First-principles data

formula & symmetry & system & theory & remark & calculated band gap [eV] & lab value \\
\hline
MoN & P63/mmc & -0.5% biaxial strain in the (11-20) plane & r2SCAN meta-GGA & - & 0.00 & unstrained MoN (P63mc): band gap 0 eV (a metal, no gap) \\
C$_8$H$_6$N$_2$O$_2$Se$_4$ & P-1 & ε$_{biax}$ = +1.6% in the (100) plane & r2SCAN+D3(BJ) & - & 0.85 & - \\
RuRhNiAg & Cmm2 & lattice parameters set to RuRhNiCu values & r2SCAN meta-GGA & - & 0.00 & - \\
Y4FeZn3 & P4/mmm & - & HSEsol & doubtful: the cell isn't fully relaxed & 0.00 & - \\
Ir$_2$Ni$_2$Cu$_2$AlGa$_5$ & I4mm & - & SCAN+rVV10 & - & 0.00 & - \\
ZrNiGa & P6$_3$/mmc & - & GGA-PBEsol & - & 0.00 & - \\
C$_7$H$_7$NO$_2$S$_4$ & P2$_1$/c & at 3 GPa & PBEsol+D3(BJ) & - & 1.14 & - \\
NiRh$_2$Ge$_3$ & P-3m1 & - & optB88-vdW & - & 0.00 & - \\
PbTiAs2O8 & C2/m & - & MGGAC & - & 2.92 & - \\
Hf & Im-3m & - & LAK & - & 0.00 & Hf (P63/mmc): band gap 0 eV (a metal, no gap) \\
MgHgTe$_2$ & Pmn2$_1$ & ε_[010] = -0.75%, uniaxial & r2SCAN meta-GGA & - & 0.95 & - \\
pyrite-type SiN$_2$ & - & ε_[001] = +1.2%, uniaxial & HSE06 hybrid DFT & - & 6.81 & - \\
Ni$_3$In$_2$Sn$_3$ & R-3m & - & HISS & - & 0.00 & - \\
Ba4Ta2O9 & P63/m & -1.2% uniaxial strain along [1-100] & HSE06 hybrid DFT & - & 5.57 & - \\
silicon(IV) chloride (SiCl$_4$) & I-43m & at 0.5 GPa & DD-r2SCANH & - & 9.75 & - \\
B2 TiRu & Pm-3m & +1.5% uniaxial strain along [111] & GGA-PBEsol & - & 0.00 & unstrained TiRu (B2, Pm-3m): band gap 0 eV (a metal, no gap) \\